Computed values

When zinc-blende CdS (F-43m) (-2% uniaxial strain along [110]) is calculated with HSE06 hybrid DFT, the computed smallest direct gap is 1.843 eV. In experiments on unstrained CdS (sphalerite, F-43m), the band gap is 2.4 eV. We ran r2SCAN meta-GGA on As4 Be2 Ge1 Si1 (I-4, tetragonal) and found that its electron effective mass is 0.31 m_0. When Cd1 Pb1 Se4 Sn2 (C2/m, monoclinic) is calculated with DFT (PBEsol) (remark: without LO-TO splitting), the top zone-centre optical mode is 149 cm-1. We ran GW (G0W0@r2SCAN) on Pb3 Se2 Sn2 Te3 (R3m, rhombohedral) and found that its computed VBM–CBM gap is 0.55 eV. We ran r2SCAN meta-GGA on Cu3 Ti4 W1 (P4/mmm, tetragonal) and found that its volume is 14.8 Å³ per atom. We ran HSE06 hybrid DFT on Cu2 O5 Sc2 Se2 Sr3 (I4/mmm, tetragonal) and found that its computed smallest direct gap is 2.711 eV. Experiment gives it a band gap of 2.9 eV. When Ba1 O6 Sr1 Zr2 (I-42m, tetragonal) is calculated with MACE-MPA-0 (machine-learned potential), the maximum phonon frequency at Γ (simulation cell) is 744.8 cm-1. When Ba1 Cd2 O2 S2 Sr1 (P3m1, trigonal) is calculated with DFT (PBEsol) (remark: without LO-TO splitting), the top zone-centre optical mode is 521 cm-1. We ran PET-MAD-S 1.6 (machine-learned potential) on NaLiTe (P42/mmc) and found that its lowest optical phonon frequency at Γ (imaginary shown as negative) is 57.99 cm-1. When Ag2ZnGeSe2Te2 (C2) is calculated with SevenNet-0 (machine-learned potential), the bulk modulus B_0 is 42 GPa. When B1 Cu1 Rh2 Sc1 (P4/mmm, tetragonal) is calculated with HSE06 hybrid DFT, the volume is 13.4 Å³ per atom. When Li1 Na1 Sc2 Te4 (I-4, tetragonal) is calculated with r2SCAN meta-GGA, the ε(0) is 7.7. When HfZrSnC (P-6m2) is calculated with r2SCAN+SOC, the density of states within about 0.2 eV of the Fermi energy is 0.365 states/eV per atom. When In1 Na1 Te2 (I4/mcm, tetragonal) is calculated with DFT-LDA, the computed smallest direct gap is 0.584 eV. When Al2 In1 N4 Sc1 (R-3m, rhombohedral) is calculated with AM05, the volume is 10.1 Å³ per atom. When Ba1 Ca2 Zn2 (Cmmm, orthorhombic) is calculated with r2SCAN meta-GGA, the lowest optical phonon frequency at Γ (imaginary shown as negative) is 52.78 cm-1. When Cd1 Mg1 S2 (P-4m2, tetragonal) (under biaxial strain of -1.2% in the (001) plane) is calculated with mBEEF, the volume is 23.9 Å³ per atom. When Al8 Nb2 Ni1 (P4/mmm, tetragonal) is calculated with MACE-MPA-0 (machine-learned potential) (remark: without LO-TO splitting), the top zone-centre optical mode is 387 cm-1. When In4Sb2S3 (P-3m1) is calculated with HSE06+D3(BJ) (remark: without LO-TO splitting), the top zone-centre optical mode is 284 cm-1. We ran DFT (PBEsol) on Ag3 F7 Hf1 (Cm, monoclinic) (remark: doubtful) and found that its direction-averaged hole mass m_h (harmonic mean) is 5.615 m_0. We ran HSE06 hybrid DFT on BaAg2Ge3 (P6/mmm) and found that its computed VBM–CBM gap is 0.00 eV. We ran r2SCAN meta-GGA on Sn1 Ti2 Zn1 (P4/mmm, tetragonal) (remark: without LO-TO splitting) and found that its top zone-centre optical mode is 296 cm-1. We ran DFT (PBEsol) on RaPdBr6 (R-3m) (remark: without LO-TO splitting) and found that its top zone-centre optical mode is 236 cm-1. When Cd2 Se5 Zn3 (I-4m2, tetragonal) is calculated with DFT (PBEsol), the volume is 24.5 Å³ per atom. We ran r2SCAN meta-GGA on Ba2 Ni1 O4 Sr1 (C2/c, monoclinic) and found that its net magnetic moment μ is 0.25 μB/atom. We ran GFN1-xTB (tight binding) on Al6 As5 Sb1 (P-4m2, tetragonal) and found that its volume is 22.3 Å³ per atom. When As1 Er1 O1 Zn1 (R-3m, rhombohedral) (in the LaZnAsO lattice) is calculated with HSE06 hybrid DFT (remark: doubtful: the run may have ended in a false, metastable or unconverged electronic or spin state), the net magnetic moment μ is 0.70 μB/atom. We ran r2SCAN meta-GGA on Cd1 N1 S1 Y1 (R-3m, rhombohedral) and found that its electron effective mass is 0.24 m_0. We ran HSE06 hybrid DFT on η-Ti3N2 (under 15 GPa) and found that its volume is 10.4 Å³ per atom. We ran DFT (PBEsol) on Al3 Mn1 (Pm-3m, cubic) (under 12 GPa) and found that its volume is 12.8 Å³ per atom. We ran PET-MAD-S 1.6 (machine-learned potential) on NaBe4As3 (R-3m) (remark: without LO-TO splitting) and found that its top zone-centre optical mode is 608 cm-1. We ran HISS on Al2 La1 Ni1 (Cmcm, orthorhombic) and found that its volume is 19.7 Å³ per atom.